When orthorhombic ZnSiN2 (Pna21) (-2% uniaxial strain along [001]) is calculated with DFT-PBEsol, the electron effective mass m* is 0.34 m0. When zirconium silicate (F-43m, No. 216) is calculated with PET-MAD-S 1.6+D3(BJ) (machine-learned potential), the volume per atom is 23.1 A^3/atom. When ZrSiO4 (I41/amd) is measured, the volume is 10.90 Å³/atom (diffraction). When Ba2SrTi3O9 (barium strontium titanium oxide) (Cmmm, No. 65) (at p = 5 GPa) is calculated with rigid-ion Morse (force field), the volume per atom is 12.2 A^3/atom. We ran SCAN on ScAuGe (scandium gold germanide) (P63mc, No. 186) (ε_biax = +1% in the (11-20) plane) and found that its theoretical band-gap energy is 0.00 eV. When Cu1 Ga1 O4 Si1 (Cc, No. 9) (biaxially strained by +3% in the (001) plane, cell otherwise fixed) is calculated with DFT-PBE (remark: without LO-TO splitting), the ω_max(Γ) is 928 1/cm. When nevskite (bismuth monoselenide) (P-3m1, No. 164) (ε_biax = +0.8% in the (0001) plane) is calculated with GFN1-xTB (tight binding), the total energy per atom referenced to zero strain is 0.757 meV atom⁻¹ and the mean biaxial stress (tension positive) is 0.570 GPa. When wurtzite-derived orthorhombic zinc tin nitride (Pna21, No. 33) is calculated with PET-MAD-S 1.6 (machine-learned potential), the volume per atom is 13.5 A^3/atom. When NbSnS4 (Cmmm) is calculated with DFT-PBE, the electronic density of states near the Fermi level (within about 0.2 eV) is 0.324 states/eV per atom. When CdAl intermetallic (Fd-3m, No. 227) is calculated with DFT-PBEsol, the crystallographic density Dx is 5.855 g/cm^3, the average nearest-neighbor distance is 2.950 Å, the a is 6.813 Å and the avg. NN distance at the Cd site (8 neighbors) is 2.950 Å. We ran DFT (LDA) on anatase (titanium dioxide) and found that its volume per atom is 11.1 A^3/atom. When it is measured, the volume is 11.37 Å³/atom (298 K, diffraction). When B2 C3 O3 Zn6 (Pmm2, No. 25) (at p = 6 GPa) is calculated with DFT-PBE, the electronic density of states near the Fermi level (within about 0.4 eV) is 0.183 states/eV per atom. When C1 Ca3 Te1 (Pm-3m, No. 221) (-2.25% [001] uniaxial strain, lateral dimensions fixed) is calculated with PBE0, the theoretical band-gap energy is 0.00 eV.